First-principles data

* B2 rhodium aluminide: MS2 formation energy -1.12 eV per atom [measured: formation enthalpy -212.7 kJ/mol (powder, direct synthesis calorimetry)]
* YAB (yttrium aluminum borate) [R32]: vdW-DF3-opt2 formation energy -3.04 eV per atom